crystal	symmetry	system	functional	mean atomic volume [Å^3/atom]	observed
SnSi$_5$C$_4$Ge$_2$	Cm, No. 8	+1.5% equibiaxial strain in (010)	SevenNet-l3i5 (machine-learned potential)	15	-
CuPt-ordered InGaSb2	R3m	-	PBEsol	32	-
Ti2W5	Fmmm	-1% uniaxial strain along [100]	PET-OMAD-S (machine-learned potential)	16	-
GeSi3O8	P2/m	-3.6% uniaxial strain along [100]	PET-OMat-S (machine-learned potential)	8	-
Hf2Ti3NbN6	C2/m	-2% biaxial strain in the (001) plane	r²SCAN	10	-
PtCuNi	F$\bar{4}$3m, No. 216	-	MACE-MPA-0 (machine-learned potential)	15	-
Mg2Co	P6222	-	SevenNet-l3i5 (machine-learned potential)	17	-
Mo$_2$S$_3$Se	P3m1, No. 156	-	PBE+D3(BJ)	18	-
Ge$_2$STe	P4/mmm, No. 123	-	r²SCAN	23	-
SrSc2B2O7	R32	-	r2SCAN+rVV10	16	-
AlIn$_3$PAs$_3$	Pm, No. 6	pressure: 1.5 GPa	MACE-MPA-0 (machine-learned potential)	27	-
LaBiAl$_2$O$_6$	I$\bar{4}$2m, No. 121	+1.5% [100] uniaxial strain	PET-OMat-S (machine-learned potential)	11	-
Co$_3$NiSi$_8$	I4/mmm, No. 139	+2.25% equibiaxial strain in (001)	SevenNet-l3i5 (machine-learned potential)	13	-
Cd$_2$Zn$_3$Se$_2$Te$_3$	Cm, No. 8	-	r²SCAN	29	-
In$_5$AlP$_6$	Cm, No. 8	-	r²SCAN	25	-
Ba2Zr2Ti3O12	R-3	+1.5% uniaxial strain along [11-20]	SevenNet-l3i5+D3(BJ) (machine-learned potential)	13	-
Cr3Pd5Cu4	Pmmn	-	PBE	14	-
ZrWMo$_2$N$_4$	P$\bar{3}$m1, No. 164	-	PBEsol	10	-
InLiMoO$_4$	Cm, No. 8	-	MACE-MPA-0 (machine-learned potential)	20	-
GeZr$_2$O$_6$	P$\bar{3}$m1, No. 164	-	PBE	11	-
GeSi$_7$C$_8$	R3m, No. 160	+1.6% equibiaxial strain in (0001)	r²SCAN	11	-
Nb$_2$CN	R$\bar{3}$m, No. 166	-	PET-OMat-S (machine-learned potential)	11	-
Ga$_2$TeSe	P6$_3$mc, No. 186	-3% equibiaxial strain in (0001)	PBE+D3(BJ)	26	-
Zn$_2$TeSe	P$\bar{4}$m2, No. 115	+0.5% equibiaxial strain in (100)	PET-MAD-S 1.6 (machine-learned potential)	26	-
Sc$_3$BN$_4$	Cmc2$_1$, No. 36	-	PBE	12	-
hexagonal GST-225	-	-2% equibiaxial strain in (0001)	rev-vdW-DF2	29	-
CoZnO$_2$	P3m1, No. 156	-1.2% equibiaxial strain in (0001)	PET-OMat-S (machine-learned potential)	12	-
CdZnO2	Pmc21	+1% uniaxial strain along [001]	LDA	14	-
In2SeS	R3m	-	PET-OMat-S+D3(BJ) (machine-learned potential)	28	-
La$_2$AlAs$_3$	P$\bar{6}$m2, No. 187	-	PBE	27	-
VW$_2$MoS$_8$	P3m1, No. 156	-	PBE+D3(BJ)	17	-
ZrCo$_2$	Fd$\bar{3}$m, No. 227	-	PET-OMat-S (machine-learned potential)	14	volume = 13.89 Å³/atom (diffraction)